Computed values

1. Mg$_3$InAlS$_6$ in #160: HSE06+D3(BJ) calculated direct band gap 1.624 eV, direction-averaged hole mass m$_h$ (harmonic mean) 0.798 m₀
2. Mg$_3$HgS$_4$ in #215: DFT (r2SCAN) direction-averaged hole mass m$_h$ (harmonic mean) 0.586 m₀
3. zinc selenogallate (ZnGa$_2$Se$_4$) in #111: DFT (r2SCAN) (remark: without LO-TO splitting) maximum zone-center phonon frequency (no LO-TO splitting) 271 cm⁻¹ [experiment: ZnGa2Se4 (alloy, I-42m): highest zone-centre phonon 260.4 cm⁻¹ (room-temperature Raman)]
4. La$_2$AgSi in #47: optB88-vdW density of states within about 0.2 eV of the Fermi energy 0.806 states/eV per atom, average Fermi velocity 3.286 10⁵ m/s
5. KMoCl$_6$ in #148: vdW-DF mean atomic volume 29 Å3/atom
6. Ta2RhAl3 in P63/mmc: DFT (r2SCAN) calculated density 9.931 g/cm3, mean NN distance 2.618 Å, a 5.146 Å, c-axis length 7.957 Å, ⟨d⟩ from the Rh site to its 6 NNs 2.499 Å
7. GaAlAs$_2$ in #156, +1.5% biaxial strain in the (0001) plane: PBEsol on HSE06 bands with spin–orbit coupling directionally averaged electron mobility at room temperature 3594 cm² V⁻¹ s⁻¹, directionally averaged electron mobility in the plane of the applied strain at room temperature 4175 cm² V⁻¹ s⁻¹, μ$_n$ (300 K, normal to strain plane) 2432 cm² V⁻¹ s⁻¹, hole mobility μ$_h$ at room temperature (averaged over directions) 225.4 cm² V⁻¹ s⁻¹, average μ$_h$ in the strain plane at room temperature 243.4 cm² V⁻¹ s⁻¹
8. cobaltous sulfide (CoS) in #216: AM05 calculated bandgap energy 0.0 eV
9. pyrochlore lutetium dititanate, at 3 GPa: DFT (PBEsol) mean atomic volume 11 Å3/atom
10. WTiSiGe$_3$ in #5: PET-OMAD-S (machine-learned potential) Hill-averaged shear modulus G$_H$ 101.0 GPa, VRH Young's modulus 249.5 GPa, VRH Poisson's ratio 0.234, longitudinal acoustic velocity (polycrystalline average) 5.700 km s⁻¹, isotropic aggregate V$_S$ 3.357 km s⁻¹, elastic Debye temperature θ$_D$ 451.7 K
11. Mo$_3$Rh$_2$Ni in #187: DFT (r2SCAN) calculated density 10.85 g/cm3, mean NN distance 2.674 Å, a 2.731 Å, c-axis length 13.09 Å, ⟨d⟩ from the Rh site to its 12 NNs 2.729 Å
12. Sr$_2$ScTaO$_6$ in #87: hybrid DFT (HSE06) calculated bandgap energy 5.1 eV
13. Y$_2$InAlN$_4$ in #156: DFT (PBEsol) mean atomic volume 15 Å3/atom
14. Mg$_4$SSe$_3$ in #221: DFT (r2SCAN) (remark: without LO-TO splitting) maximum zone-center phonon frequency (no LO-TO splitting) 238 cm⁻¹
15. R-diniobium pentoxide in #12, +2% uniaxial strain along [010]: DFT (r2SCAN) calculated bandgap energy 2.7 eV [experiment: unstrained Nb2O5 (amorphous): band gap 3.4 eV]
16. InGaAl2N4 in I-42m, +2.4% biaxial strain in the (001) plane, other dimensions held: DFT (r2SCAN) (remark: without LO-TO splitting) maximum zone-center phonon frequency (no LO-TO splitting) 638 cm⁻¹